First-principles data

crystal, symmetry, case, functional, remark, result, lab value
Pd₃InSb₂, "Cmcm, orthorhombic", (110) facet, DFT-r2SCAN, -, adsorption energy of H by r2SCAN -0.28 eV; adsorption energy of CO by r2SCAN -1.04 eV; adsorption energy of H less that of CO by r2SCAN 0.76 eV, -
CuAg, "P4/nmm, tetragonal", Pᵢ center, DFT-r2SCAN, -, binding energy of one added P atom -1.02 eV; volume that one added P atom takes up 22.5 Å³; change of the cell's net moment with one P atom added 0.00 μB, -
Nb₇Ru₆B₈, "P6/m, hexagonal", (32-50) facet, DFT-r2SCAN, -, surface energy 3.18 J/m², -
antiperovskite Nd3PbN, Pm-3m, (100) surface, DFT-r2SCAN, -, surface energy 0.86 J/m², -
scheelite-type NaLaW₂O₈, "I-4, tetragonal", (112) facet, "HSE06, as a correction to r2SCAN+rVV10", -, ionisation energy by HSE06 8.68 eV; electron affinity by HSE06 2.88 eV, -
KYbSe₂, "R-3m, rhombohedral", -, r2SCAN+rVV10, -, magnetic moment 0.00 μB per atom, -
SnGe₇Si₁₆S₄₈, "C2, monoclinic", -, r2SCANh, -, formation energy -0.59 eV per atom, -
Ca₂TmCu₆Ge₆, "Fmmm, orthorhombic", (031) facet, DFT-r2SCAN, -, work function 4.33 eV, -
Zn₃Se₂S, "Cc, monoclinic", -, an optimally tuned hybrid with spin-orbit coupling, -, theoretical band gap 3.22 eV, -
TaRh, "P4/mmm, tetragonal", -, DFT-PBEsol, -, shear modulus 95 GPa; Young's modulus 255 GPa, -
In3GaO6, R-3, -, G0W0 with the Bethe-Salpeter equation (from r2SCAN), "estimated for the indirect exciton, with the direct one at 3.23 eV", theoretical optical gap by G0W0 and the Bethe-Salpeter equation 3.12 eV, -
Al₆C₃N₂, "R-3m, rhombohedral", -, DFT-r2SCAN, -, cohesive energy 5.44 eV/atom, -
Ba₂Ti₂O₅, "P4/mmm, tetragonal", (001) facet, DFT-r2SCAN, -, work function 2.04 eV, -
LaIrO4, P21/c, "(100) surface, slab: large", DFT-r2SCAN, -, adsorption energy of CH3 by r2SCAN -0.40 eV, -
HfTa2N, P4/nmm, (001) surface, the study of adsorption in HSE06+D4 (starting from r2SCAN's structures), -, adsorption energy of H by HSE06+D4 0.02 eV, -
TiPtAl, "P6₃/mmc, hexagonal", pH: 7, "a Pourbaix diagram (r2SCAN, with tabulated energies of ions and oxides)", -, "driving force to decompose in water at pH 7 and 1.23 V 5.14 eV per atom; share of its atoms other than O and H that dissolve or leave as gas at pH 7 and 1.23 V 0.00 %; volume of the solids with oxygen that it turns into at pH 7 and 1.23 V, over its own 2.4", -
Ca7Sn16NbO32, Cm, -, r2SCANh, -, volume 15.1 Å³ per atom, -
ZnO, "F-43m, cubic", -, "the study of doping limits (r2SCAN, against HSE06's band edges)", -, n-type doping limit below the conduction-band bottom -2.05 eV; p-type doping limit above the valence-band top -0.01 eV, -
Mo₂C, "P-31m, trigonal", "ion: Cu, by: interstitial, directions: 1", "r2SCAN (on a learned potential's structures, which DFT didn't relax again where its forces were small, with any size correction from that potential's own relaxations)", -, migration barrier for interstitial Cu along the easiest path 1.49 eV, -
SrGa₂Sb₂O₇, "R32, rhombohedral", (0001) facet, "HSE06, as a correction to r2SCAN+rVV10", about 1.9 eV more on a face of like energy, ionisation energy by HSE06 5.23 eV; electron affinity by HSE06 0.96 eV, -
MgBeSn₂P₄, "I-4, tetragonal", -, r2SCAN+rVV10, -, shear modulus 39 GPa; Young's modulus 99 GPa, -
rhombohedral C60 polymer (C), -, -, DFT-r2SCAN, -, electronic permittivity by r2SCAN 5.86, C (phase not stated): electronic permittivity = 5.7 (298 K)
LiGe₃Te₄, "Cmmm, orthorhombic", (221) facet, r2SCAN+rVV10, -, surface energy 0.39 J/m², -
double perovskite Ba₂CaTeO₆, -, -, DFT-r2SCAN, -, formation energy -2.63 eV per atom, -
Zr₄SnS₈, "R-3m, rhombohedral", -, DFT-HSE06, -, theoretical band gap 0.00 eV, -
HoRh₃As₂, "C2/m, monoclinic", (001) facet, DFT-r2SCAN, -, work function 3.36 eV, -
Ti₆N₅, "C2/m, monoclinic", -, RPBE, -, adsorption energy of O by RPBE -2.072 eV, -
CsLaZnTe₃, "Cmcm, orthorhombic", (041) facet, DFT-r2SCAN, -, surface energy 0.27 J/m², -
Sc₆S₅, "C2/m, monoclinic", -, r2SCAN+rVV10, -, density 3.51 g/cm³; energy above competing phases 5 meV/atom; cohesive energy 5.66 eV/atom; states at Fermi level 0.43 per eV per atom, -
Ti₇AgAl₂₄, "P4/mmm, tetragonal", compare: mixture, RPBE against the same mixture relaxed again, -, energy in RPBE above the mixture of its competing phases 18 meV per atom, -
ordered Mg₀.₂₅Cd₀.₇₅Se, "P-43m, cubic", -, G0W0@r2SCAN (with r2SCAN's spin-orbit coupling added), -, theoretical least direct gap by G0W0 with spin-orbit coupling 2.26 eV; theoretical excess of the least direct gap over the band gap by G0W0 with spin-orbit coupling 0.00 eV, -
chalcopyrite MgSiAs2, I-42d, -, DFT-r2SCAN, -, density 3.59 g/cm³; energy above competing phases -21 meV/atom; cohesive energy 3.45 eV/atom, -